formula & symmetry & method & volume [Å³ per atom] & expt. \\
\hline
Cd1 La2 Pt2 & P4/mbm, No. 127 & PBE & 25.1 & - \\
Cs2HfF6 & P-3m1 & r2SCAN & 19.5 & volume = 19.65 Å³/atom (diffraction) \\
BaZnF$_4$ (barium zinc fluoride) & Cmc2$_1$, No. 36 & r2SCAN & 14.8 & volume = 14.81 Å³/atom (100 K, diffraction) \\
Bi2 Cu1 La1 & P4/nmm, No. 129 & PBEsol & 25.7 & - \\